| Formula | Symmetry | measured | Functional | Shear modulus [GPa] | Young's modulus [GPa] |
|---|---|---|---|---|---|
| Ca₄BiSb₃ | P3m1, No. 156 | - | r2SCAN | 22 | 56 |
| ScTi₁₄Re₅OsB₁₈ | Pm, No. 6 | - | r2SCAN | 186 | 449 |
| Hf₉CdSn₂ | P4/mmm, No. 123 | - | r2SCAN | 58 | 147 |
| Nb5S4 | I4/m | - | r2SCAN | 65 | 168 |
| YCuO₃ | Pbcm, No. 57 | - | r2SCAN+U | 68 | 175 |
| Hf4Os3Zn | Im-3m | - | r2SCAN | 113 | 288 |
| Zr₆Ge₂B | P6̄2m, No. 189 | - | PBEsol | 75 | 189 |
| DyNiAl2 | Cmcm | - | r2SCAN | 64 | 158 |
| chromium diboride | R3̄m, No. 166 | CrB2 (P6/mmm): shear modulus = 175 GPa (single crystal, 300 K, rectangular parallelepiped resonance), Young's modulus = 540 GPa | r2SCAN | 251 | 580 |
| CrB-type HfAl | - | - | r2SCAN | 81 | 201 |
| Ba₉SnO₁₀ | P2₁, No. 4 | - | PBEsol | 29 | 75 |
| Hf₂NiRu | Fm3̄m, No. 225 | - | r2SCAN | 62.6 | 168 |
| CaCo₂O₄ | Pmmn, No. 59 | - | PBEsol | 71 | 185 |
| Bi₂Mg₄O₉ | P3̄c1, No. 165 | - | r2SCAN | 77 | 195 |
| TaOs₄Al₃ | Im3̄m, No. 229 | - | r2SCAN | 130 | 336 |
| Fe₆Al₂H | Fm3̄m, No. 225 | - | r2SCAN | 65 | 170 |